WC run on BiSbBr6, freestanding sheet finished: electron affinity = 4.0 eV
PBE run on TiNbO4 (Pca21), -2.4% biaxial strain in the (100) plane finished: mean atomic volume = 12 A^3/atom
PBE0@PBE run on alpha-quartz silica, +3% uniaxial strain along [0001] finished: calculated lowest direct band-gap energy E_dir = 8.447 eV [measured: unstrained SiO2 (P42/mnm): optical gap = 8.75 eV (single crystal, 290 K, optical absorption threshold)]
PBE run on Sr2RuPbO6 (I4/m), on the lattice of Sr2RuSnO6 finished: total magnetic moment per atom = 0.2 μB/atom
PBE0 run on CFTS (Fmm2) finished: calculated band gap = 1.9 eV [measured: Cu2FeSnS4 (I-42m): band gap = 1.52 eV (powder, flower-like particles, microwave synthesis)]
LDA run on Mg2SnSiN4 (I-4), -1.5% biaxial strain in the (100) plane finished: electron effective mass m* = 0.28 mₑ
r²SCAN run on WTeO6 (P4/mmm), at 15 GPa finished: mean atomic volume = 13 A^3/atom
PBEsol run on Ga2B3P5 (Imm2), -2.4% uniaxial strain along [001] finished: unit cell dimension a = 3.436 angstrom, b = 17.28 angstrom, c lattice constant = 4.856 angstrom, ρ = 3.764 g/cm³, average nearest-neighbour interatomic distance = 2.043 angstrom, min. P–1NN distance = 1.981 angstrom
r²SCAN run on Th2SbN2 (I4/mmm), -1% biaxial strain in the (001) plane finished: mean atomic volume = 23 A^3/atom [measured: unstrained Th2SbN2 (I4/mmm): volume = 22.25 Å³/atom (diffraction)]
PET-OMat-S (machine-learned potential) run on Sb2RuFeO6 (C2/m), at 20 GPa finished: mean atomic volume = 11 A^3/atom
MACE-MPA-0 (machine-learned potential) run on PdPb4 (Ccce), +1% uniaxial strain along [010] finished: mean atomic volume = 29 A^3/atom
PBE run on WMo (Cmmm) finished: mean atomic volume = 16 A^3/atom
PBE run on WMoO6 (Pmm2), at 5 GPa finished: unit cell dimension a = 3.768 angstrom, b = 7.490 angstrom, c lattice constant = 3.938 angstrom, ρ = 5.614 g/cm³, average nearest-neighbour interatomic distance = 1.820 angstrom, min. W–1NN distance = 1.772 angstrom
PBEsol run on zinc silicon nitride (P3m1), -0.5% uniaxial strain along [0001] finished: mean atomic volume = 10 A^3/atom
r²SCAN run on HfMoO5 (Cm), Cm order with 71% unlike pairs (remark: doubtful) finished: direction-averaged hole mass m_h (harmonic mean) = 2.635 mₑ
PBE run on Mn2FeNi (P4/mmm), -0.75% uniaxial strain along [110] finished: average lateral strain = 0.215 %
LDA run on ReSeTe (P-6m2), on the lattice of WSeTe finished: calculated band gap = 0.0 eV
PBE+D3(BJ) run on Hf3VS8 (P2/m) finished: mean atomic volume = 20 A^3/atom
Tersoff (force field) run on GeSi7 (Amm2), +1% uniaxial strain along [001], other dimensions held finished: E_strain = 0.873 meV atom⁻¹, uniaxial tensile stress (negative in compression) = 1.388 GPa
PBE0 run on Ba3HfTiO7 (I4mm), on the lattice of Sr3HfTiO7 finished: calculated lowest direct band-gap energy E_dir = 4.208 eV
PBEsol run on PbBaZr2O6 (P4/mmm) finished: calculated band gap = 3.3 eV
vdW-DF run on manganese telluride (P63/mmc) finished: total magnetic moment per atom = 0.0 μB/atom
PBE run on cubic niobium-tin finished: ρ = 8.781 g/cm³, average nearest-neighbour interatomic distance = 2.737 angstrom, unit cell dimension a = 5.317 angstrom, avg. NN distance at the Sn site (12 neighbors) = 2.972 angstrom [measured: density = 8.91 g/cm³ (x-ray lattice parameters), a = 5.29 Å (A15, annealed at 1200 C)]
LDA run on InGaAs2 (P3m1), at 6 GPa finished: mean atomic volume = 23 A^3/atom
PBEsol run on tetragonal magnesium fluoride, -1.5% uniaxial strain along [100] finished: E_strain = 0.660 meV atom⁻¹, uniaxial tensile stress (negative in compression) = -1.074 GPa
RPBE run on Ni4FeRu3 (R-3m) finished: mean atomic volume = 13 A^3/atom
PBEsol run on PbCdS2 (R-3m) finished: ρ = 7.058 g/cm³, average nearest-neighbour interatomic distance = 2.780 angstrom, unit cell dimension a = 4.000 angstrom, c lattice constant = 19.55 angstrom, avg. NN distance at the Cd site (6 neighbors) = 2.730 angstrom
HSEsol run on ScLu2AlO6 (P-6m2) finished: calculated band gap = 4.6 eV
PBEsol run on HfTiSi4 (Amm2), +1% uniaxial strain along [001] finished: mean atomic volume = 15 A^3/atom
PBE run on InGaPAs (R3m), -1.5% biaxial strain in the (0001) plane finished: E_strain = 4.970 meV atom⁻¹, mean in-plane stress (negative in compression) = -2.115 GPa
SevenNet-0 (machine-learned potential) run on Ag6InSn (P4/mmm) finished: elastic stiffness constant C44 = 11.08 GPa
PBEsol run on SnSi2C3 (Cm) finished: average first-shell bond length around the Sn site = 2.431 angstrom